First-principles data

DFT (r2SCAN) gives ordered Ge0.5Si0.5O2 [P321, trigonal] a formation energy per atom of -2.4 eV per atom.

DFT (PBEsol) gives TaNbC2 [Cm] a formation energy per atom of -0.7 eV per atom.

DFT (PBEsol) gives YH2 (yttrium dihydride) [Fm-3m, cubic] (at the lattice parameters of LaH2) (remark: without LO-TO splitting) a highest optical phonon frequency at Γ of 851 cm-1.

PET-OMAD-S (machine-learned potential) gives ordered W0.25Mo0.75C [P63/mmc, hexagonal] (biaxially strained by +1.2% in the (0001) plane) an E(ε) − E(0) of 5.848 meV atom⁻¹ and an average in-plane stress (σxx + σyy)/2 (tensile > 0) of 7.447 GPa.

HSE06@PBE gives BiSeCl [Pnma] a theoretical minimum direct band gap of 2.412 eV.

DFT (PBEsol) predicts that NiTiSi [F-43m, cubic] (-0.8% [111] uniaxial strain) has an average volume per atom of 14 Å³/atom. When unstrained NiTiSi (Pnma) is measured, the volume is 13.19 Å³/atom (diffraction).

PET-MAD-S 1.6 (machine-learned potential) predicts that BiAuNF [P3m1, trigonal] (remark: doubtful: it includes the strain energy of another functional's geometry) has a formation energy per atom of 0.1 eV per atom.

MACE-MPA-0 (machine-learned potential) gives body-centered tetragonal indium (remark: doubtful) a Voigt–Reuss–Hill shear modulus of 3.27 GPa, a Young's modulus E in the Hill approximation of 9.46 GPa, an elastic stiffness coefficient c11 of 31.06 GPa, an elastic stiffness coefficient c12 of 28.14 GPa, an elastic stiffness coefficient c44 of 5.57 GPa and a VRH Poisson's ratio of 0.446. When it is measured, the shear modulus is 3.68 GPa (A6), the Young's modulus is 10.8 GPa (in tension), the C11 is 44.5 GPa (single crystal, 293 K), the C12 is 40.06 GPa (tetragonal, single crystal, 300 K, adiabatic), the C44 is 6.5 GPa (single crystal) and the Poisson's ratio is 0.45 (cast).